First-principles data

LDA gives In2GaAlO6 (space group P-6m2) (-3% uniaxial strain along [11-20]) an a-axis lattice constant of 3.265 Å, a lattice constant c of 11.95 Å, a D<sub>calc</sub> of 6.496 g/cm3, a ⟨d<sub>NN</sub>⟩ of 1.937 Å, a shortest O–neighbor distance in the first coordination shell of 1.858 Å and a maximum distance from O to its first-shell neighbors of 2.171 Å. LDA predicts that C<sub>2</sub>GeSi<sub>2</sub> (space group R3m) (at 4.5 GPa) has a near-Fermi-level density of states (DOS, window half-width ≈ 0.2 eV) of 0.203 states/eV per atom. PBE predicts that SeTeZr (space group R3m) (remark: doubtful: it includes the strain energy of another functional's geometry) has a formation energy per atom of -1.0 eV per atom. PBEsol gives CoMnO<sub>6</sub>Sn<sub>2</sub> (space group R3) (-2.4% biaxial strain in the (0001) plane) a near-Fermi-level density of states (DOS, window half-width ≈ 0.2 eV) of 0.597 states/eV per atom, a spin polarization P close to the Fermi level of 97.03 %, a highest spin moment of any atom of 4.163 Bohr magnetons, a strain energy E<sub>s</sub> of 12.05 meV/atom and an average in-plane stress (tensile positive) of -6.883 GPa. r2SCAN gives alpha-caesium lead bromide a single-crystal elastic constant C44 of 4.86 GPa, an isotropic Poisson ratio (VRH) of 0.309, a longitudinal wave speed c<sub>L</sub> in a polycrystal of 2.696 km/s, a transverse sound velocity v<sub>t</sub> of the polycrystalline aggregate of 1.417 km/s and a θ<sub>D</sub> from elastic constants of 136.0 K. As measured, CsPbBr3 (Pm-3m) has a C44 of 2.45 GPa (at 420 K, by inelastic neutron scattering, on a single crystal). PBEsol predicts that MoO<sub>6</sub>Re (space group P42<sub>1</sub>2) (-3% biaxial strain in the (100) plane, other dimensions held) has a ⟨d<sub>NN</sub>⟩ of 1.859 Å, a shortest Re–neighbor distance in the first coordination shell of 1.826 Å and a maximum distance from Re to its first-shell neighbors of 1.881 Å. MACE-MPA-0 (machine-learned potential) predicts that C<sub>3</sub>NbTa<sub>2</sub> (space group P-3m1) has a bulk elastic modulus of 367 GPa. AM05 gives HfO<sub>6</sub>SnSr<sub>2</sub> (space group I4/m) (on the lattice of Sr2TiSnO6) a calculated band-gap energy of 4.8 eV. PBE predicts that Al<sub>2</sub>GaInN<sub>4</sub> (space group P3m1) (+3% uniaxial strain along [0001]) (remark: without LO-TO splitting) has a highest phonon wavenumber at q = 0 (without LO–TO splitting) of 751 cm-1. PBE gives HgMn<sub>2</sub>S<sub>3</sub> (space group Imm2) (spins alternating (001) planes) a volume per atom of 23 Å³ per atom. PBE gives CoPt4Ni3Si8 (space group Pm) a shortest Ni–neighbor distance in the first coordination shell of 2.251 Å. PBEsol gives HfO<sub>8</sub>Si<sub>2</sub>Zr (space group I-4m2) (at 6 GPa) (remark: without LO-TO splitting) a highest phonon wavenumber at q = 0 (without LO–TO splitting) of 1035 cm-1. In experiments on HfO8Si2Zr (alloy, I41/amd) at ambient pressure, the highest zone-centre phonon is 1014 cm⁻¹ (Raman spectroscopy). PBEsol gives a 2D sheet of GeBiSbTe₄ (remark: doubtful) a valence band maximum below the vacuum level of 4.7 eV. LDA gives O<sub>2</sub>SnZn (space group R-3m) a calculated minimum vertical band gap of 0.688 eV. PET-OMat-S (machine-learned potential) predicts that NbO<sub>4</sub>Ru (space group Cmmm) has a G<sub>Hill</sub> of 78.03 GPa, an E<sub>Hill</sub> of 208.8 GPa, an isotropic Poisson ratio (VRH) of 0.338, a longitudinal wave speed c<sub>L</sub> in a polycrystal of 7.179 km/s, a transverse sound velocity v<sub>t</sub> of the polycrystalline aggregate of 3.554 km/s and a θ<sub>D</sub> from elastic constants of 525.3 K. LDA gives rock salt germanium carbide (space group Fm-3m) a formation energy per atom of 1.3 eV per atom. PBE gives zinc blende indium monoarsenide a volume per atom of 30 Å³ per atom. Experiment gives it a volume of 27.79 Å³/atom (diffraction). SevenNet-l3i5 (machine-learned potential) gives Ge<sub>5</sub>Si (space group P2/m) a formation energy per atom of 0.0 eV per atom. SevenNet-0 (machine-learned potential) predicts that Li<sub>2</sub>S<sub>4</sub>SnZn (space group I-4) has a G<sub>Hill</sub> of 16.87 GPa, an E<sub>Hill</sub> of 43.78 GPa, a single-crystal elastic constant C11 of 47.95 GPa, a single-crystal elastic constant C12 of 25.78 GPa, a single-crystal elastic constant C13 of 31.02 GPa and a single-crystal elastic constant C33 of 54.96 GPa. GFN1-xTB (tight binding) predicts that GeSi2N4 (space group R3m) (+3.6% biaxial strain in the (11-20) plane) has a volume per atom of 10 Å³ per atom. PBEsol predicts that BaHfO<sub>6</sub>SrZr (space group R-3m) has an a-axis lattice constant of 5.861 Å, a lattice constant c of 28.72 Å, a D<sub>calc</sub> of 6.888 g/cm3, a ⟨d<sub>NN</sub>⟩ of 2.240 Å, a shortest O–neighbor distance in the first coordination shell of 2.063 Å and a maximum distance from O to its first-shell neighbors of 2.082 Å. HSE06@PBE gives Ge<sub>3</sub>N<sub>16</sub>Si<sub>6</sub>Sn<sub>3</sub> (space group P1) (-1.5% biaxial strain in the (010) plane) a calculated band-gap energy of 4.1 eV. PBE predicts that COSc<sub>2</sub> (space group R3m) has a lowest zone-center optical phonon frequency (negative if imaginary) of 134.1 cm-1. LDA+U gives Ba<sub>2</sub>O<sub>6</sub>SnTi (space group Amm2) an electron band mass of 0.31 m0.